formula, space group, theory, remark, volume per atom [Å³ per atom], experimental value
tetragonal CsKCa₂Sb₂, "P4mm, No. 99", r2SCAN, -, 41.8, -
rhombohedral CaSrF₂, "R3̄m, No. 166", r2SCAN, -, 22.3, -
monoclinic SbSBr, "C2/m, No. 12", r2SCAN+D3(BJ), -, 27.2, SbSBr (Pnma): volume 26.01 Å³/atom (diffraction)
tetragonal MoNi₅, "P4/mmm, No. 123", PBEsol, -, 11.2, -
tetragonal ZnCl₂, "P4₂/nmc, No. 137", PET-OMAD-S+D3(BJ) (machine-learned potential), -, 22.6, ZnCl2 (P21/c): volume 25.10 Å³/atom (diffraction)
rhombohedral MoN, "R3m, No. 160", HSE06, -, 9.8, MoN (P63mc): volume 10.01 Å³/atom (diffraction)
cubic VTi₃, "Fm3̄m, No. 225", PBEsol, doubtful, 15.8, -
tetragonal In₂CdF₄, "I4/mmm, No. 139", optB88-vdW, -, 17.3, -